Calculated properties

Q: What does HSE06@PBE give for orthorhombic AlAsPTl (Pmm2, no. 25)?
A: The calculated Eg^dir is 0.751 eV.

Task: estimate the GW (G0W0@PBE) result for orthorhombic HfO8Si2Zr (Amm2, no. 38) (P = 6 GPa).
Answer: calculated Eg^dir 4.462 eV

Q: What does GGA-PBEsol give for cubic Cs2HgTe (Fm-3m, no. 225)?
A: The calculated Eg^dir is 1.960 eV.

In experiments on WS2 (P63/mmc) at ambient pressure, the smallest direct gap is 1.97 eV (spectroscopic ellipsometry).
Q: What does HSE06@PBE give for 2H-tungsten disulphide (P = 0.5 GPa)?
A: The calculated Eg^dir is 2.402 eV.

Task: estimate the HSE06@PBE result for tetragonal O6SnSr2Zr (P4/m, no. 83) (+0.5% (110) biaxial strain).
Answer: calculated Eg^dir 5.649 eV

Q: What does HSE06+D3(BJ) give for cubic ordered CdTe0.75Se0.25 (P-43m, no. 215)?
A: The calculated Eg^dir is 1.550 eV.

Q: What does HSE give for a 2D sheet of Br6PbTi (+3.2% uniaxial strain along the shortest lattice vector)?
A: The calculated Eg^dir is 2.393 eV.

Task: estimate the HSE06@PBE result for CdZnSnO4 (Pmc21).
Answer: calculated Eg^dir 2.358 eV

Q: What does GGA-PBE give for rhombohedral ordered AlAs0.6Sb0.4 (R3m, no. 160)?
A: The calculated Eg^dir is 0.479 eV.

Q: What does HSE06@PBE give for trigonal AlHSiSr (P3m1, no. 156) (with the lattice vectors of SrAlGeH)?
A: The calculated Eg^dir is 1.677 eV.

Task: estimate the GGA-PBE result for HfZrSi2N4O2 (P1) (on the lattice of HfGeSi2N4O2).
Answer: calculated Eg^dir 3.163 eV

Task: estimate the PBE0 result for trigonal Se4SnZr (P-3m1, no. 164) (+1% (0001) biaxial strain).
Answer: calculated Eg^dir 2.431 eV